First-principles data

| compound | symmetry | case | theory | average volume per atom [Å3/atom] | measured |
|---|---|---|---|---|---|
| Sc4PtPd2Zn | R-3m | - | HISS+SOC | 18.1 | - |
| YPdSi | P63/mmc | - | HSE06 | 19.3 | - |
| VNi5As | P4/mmm | - | PET-OMat-S (machine-learned potential) | 12.2 | - |
| InAl2NAsP | Pm | - | PBEsol | 19.3 | - |
| Ca2Ni3CuSnSi | P3m1 | - | SOGGA | 18.1 | - |
| Ag2BrI | P4/mmm | - | r2SCAN | 26.5 | - |
| EuCu | P63/mmc | - | HSE06 | 30.8 | - |
| LaLuMn2Al6 | Fm-3m | - | LDA | 18.1 | - |
| pyrite-type plumbic oxide | - | under uniaxial strain of +3% in the [001] direction | LDA | 13.1 | unstrained PbO2 (P42/mnm): volume 13.87 Å³/atom (diffraction) |
| V4Os3Co | P4/mmm | - | SevenNet-0 (machine-learned potential) | 13.4 | - |
| HfTiCoSi2 | I-4m2 | - | MACE-MPA-0 (machine-learned potential) | 15.7 | - |
| RaAg2SiSe4 | I222 | - | HSE06 | 27.5 | - |
| Cd4HgO5 | C2/m | +1.2% equibiaxial strain in (001) | SevenNet-0 (machine-learned potential) | 14.1 | - |
| InAlB2As4 | I-42m | - | B1WC | 18.7 | - |
| Sr3Pb5O8 | Cm | - | HSE06 | 18.3 | - |
| titanium monosulphide (TiS) | P-6m2 | - | GFN1-xTB (tight binding) | 15.7 | TiS (R-3m): volume 14.86 Å³/atom (diffraction) |